Simulation summary

* TaNb3(110) [Fm-3m, no. 225], 6.9 Å film: GGA-PBE computed E_gap 0.00 eV
* molybdic anhydride (MoO3) [P6/mmm, no. 191]: PBE0 computed E_gap 1.59 eV; vs expt.: MoO3 (Pnma): optical gap 3.05 eV
* Bi2BrI2Cl3, free-standing 2D crystal: HSE06@PBE computed E_gap 3.66 eV
* CdHgBe2S4(11-20) [P3m1, no. 156], 9.3 Å film: PBE0@PBE computed E_gap 3.27 eV
* Ni3Sn4 [C2/m], (001) surface, 5.1 Å film: r2SCAN meta-GGA computed E_gap 0.00 eV; vs expt.: bulk Ni3Sn4 (C2/m): band gap 0 eV (metallic, no gap)
* lithium gallium ditelluride (LiGaTe2), (11-20) surface slab, about 11 Å thick (on the ordered crystal's own axes): vdW-DF-C09 computed E_gap 0.64 eV
* La2CoNi7Zn2 [P-6m2]: GGA-PBE computed E_gap 0.00 eV
* AlPO4 [I-4], (100) surface, 7.6 Å film: GGA-PBE computed E_gap 3.79 eV; vs expt.: bulk AlPO4 (phase not stated): optical gap 8.1 eV
* RePtS2Te2 [Imm2, no. 44]: GGA-PBEsol computed E_gap 0.00 eV
* zinc-blende aluminium arsenide(110), 8.1 Å film: HSE06@PBE computed E_gap 1.83 eV; vs expt.: bulk AlAs (F-43m): band gap 2.2 eV (0 K)
* NaCl-type barium monoselenide(001), 16.7 Å film: PBE0@PBE computed E_gap 3.49 eV; vs expt.: bulk BaSe (Fm-3m): band gap 3.58 eV
* hafnium zirconate (HfZrO4) [Pc, no. 7]: RPBE computed E_gap 3.95 eV
* Ga2Al2P3As [Cm, no. 8]: GGA-PBE computed E_gap 1.42 eV
* KInS2(11-20) [R-3m, no. 166], 3.9 Å film: r2SCAN meta-GGA computed E_gap 3.20 eV
* muriate of potash (KCl), (001) surface slab, about 12 Å thick: HSE06 hybrid DFT computed E_gap 6.24 eV
* Ba4ZrTiSn2O12 [I4/mmm, no. 139]: GGA-PBEsol computed E_gap 2.24 eV
* Li3GaAl2O6(100) [C2/m, no. 12], 8.7 Å film: revPBE computed E_gap 2.51 eV
* rock-salt magnesium monoxide(110), 17.9 Å film: DFT-LDA computed E_gap 2.24 eV; vs expt.: bulk MgO (rocksalt, Fm-3m): band gap 7.5 eV (approximate value)
* CdGeI4 [Pm], sheet, 1 layer: DFT-LDA computed E_gap 1.97 eV
* cobalt diphosphide (CoP2) [P21/c, no. 14], (010) face, 5.5 Å film: r²SCAN+rVV10 computed E_gap 0.47 eV; vs expt.: bulk CoP2 (P21/c): band gap 0.34 eV (powder, temperature dependence of resistivity)
* Sb4Se3Te3 [C2/m, no. 12]: HSE06+D3(BJ) computed E_gap 0.24 eV; vs expt.: Sb2Se1.5Te1.5 (alloy): optical gap 0.09 eV (optical properties)
* m-lanthanum orthoniobate(010), 17.1 Å film: HSE06@PBE computed E_gap 5.55 eV; vs expt.: bulk LaNbO4 (monoclinic fergusonite, C2/c): band gap 4.35 eV (powder, UV-vis diffuse reflectance)
* InGaPAs(11-20) [R3m, no. 160], 6.1 Å film: GGA-PBEsol computed E_gap 0.33 eV
* calcium dicarbide (CaC2) [Cmcm, no. 63], (001) face, 4.8 Å film: GGA-PBE computed E_gap 0.00 eV
* iron monoselenide (FeSe) [P4/nmm, no. 129]: GGA-PBE (remark: doubtful) computed E_gap 0.00 eV
* yttrium monoaluminate (YAlO3) [R-3c, no. 167], (11-20) face, 8.0 Å film: DFT-LDA computed E_gap 3.74 eV
* Ga3AsSb2 [Cmc21, no. 36]: PBE+D3 computed E_gap 0.00 eV
* Cd3HgMgSe5 [Cm]: HSE06@PBE computed E_gap 1.30 eV
* Ga5AlP6 [Cm], (010) surface, 17.3 Å film: GGA-PBEsol computed E_gap 0.95 eV
* TaMo2(100) [Fmmm, no. 69], 7.9 Å film: r²SCAN+SOC computed E_gap 0.00 eV
* WMoSe3Te [Pmn21], sheet, 1 layer: HSE06@PBE computed E_gap 1.84 eV
* PbCdSSe(11-20) [R3m, no. 160], 4.1 Å film: HSE03 computed E_gap 2.46 eV